First-principles data

- CsAsH2 [Cm]: hybrid DFT (HSE06) atomic volume 28.2 A^3/atom
- Ta<sub>2</sub>TiW<sub>3</sub>Mo<sub>10</sub> [No. 47]: DFT (r2SCAN) atomic volume 15.9 A^3/atom
- Pd<sub>2</sub>P [No. 36]: DFT (PBEsol) atomic volume 14.2 A^3/atom
- TaMo4S10 [Cm]: r2SCAN+D3(BJ) atomic volume 18.0 A^3/atom
- Na2LiRhH6 [Fm-3m]: DFT (PBEsol) atomic volume 9.3 A^3/atom
- Mg<sub>3</sub>CuS<sub>2</sub>Te<sub>2</sub> [No. 5]: DFT (PBEsol) atomic volume 25.5 A^3/atom
- ordered Mg<sub>0.75</sub>Hg<sub>0.25</sub>Te<sub>0.5</sub>Se<sub>0.5</sub> [No. 35]: DFT (r2SCAN) atomic volume 30.4 A^3/atom
- Co<sub>4</sub>Pt<sub>2</sub>Cu [No. 166]: EAM (force field) atomic volume 12.3 A^3/atom
- V<sub>3</sub>Cr<sub>3</sub>Ge<sub>2</sub> [No. 155]: MACE-MPA-0 (machine-learned potential) atomic volume 12.7 A^3/atom
- Mg<sub>2</sub>Sn<sub>2</sub>GeO<sub>8</sub> [No. 12]: DFT (PBEsol) atomic volume 11.8 A^3/atom
- TiSnPtS<sub>6</sub> [No. 146]: r2SCAN+D3(BJ) atomic volume 20.8 A^3/atom
- calcium carbonate (CaCO<sub>3</sub>) [No. 2]: MACE-MPA-0 (machine-learned potential) atomic volume 12.6 A^3/atom [expt.: volume 12.03 Å³/atom (295 K, diffraction)]
- SrCu<sub>3</sub>O<sub>4</sub> [No. 65]: DFT (PBEsol) (remark: doubtful) atomic volume 13.1 A^3/atom
- Sc<sub>3</sub>Zr [No. 59]: DFT (PBEsol) atomic volume 23.1 A^3/atom
- La2IrRhAu [Pm]: hybrid DFT (HSE06) atomic volume 23.4 A^3/atom
- Sc<sub>2</sub>Co<sub>3</sub>Cu<sub>3</sub>Au [No. 8]: DFT (r2SCAN) atomic volume 13.9 A^3/atom
- MgCu<sub>2</sub>SiS<sub>4</sub> [No. 121]: hybrid DFT (HSE06) atomic volume 18.9 A^3/atom [expt.: MgCu2SiS4 (Pmn21): volume 18.83 Å³/atom (293 K, diffraction)]
- La4IrRh3Au2 [Cm]: DFT (PBEsol) atomic volume 22.3 A^3/atom
- CaGa<sub>2</sub>SiN<sub>4</sub> [No. 121]: PET-OMat-S (machine-learned potential) atomic volume 12.1 A^3/atom
- Y2SiSe [R-3m]: DFT (r2SCAN) atomic volume 24.9 A^3/atom
- VIn<sub>3</sub>Ga [No. 166]: DFT (r2SCAN) atomic volume 23.6 A^3/atom
- MgFePd<sub>6</sub> [No. 123]: SevenNet-l3i5 (machine-learned potential) atomic volume 15.1 A^3/atom
- C40 tantalum digermanide: DFT (PBEsol) atomic volume 15.8 A^3/atom [expt.: volume 15.79 Å³/atom (diffraction)]
- Ag4Cu2AsPSe8 [C2]: DFT (r2SCAN) atomic volume 23.8 A^3/atom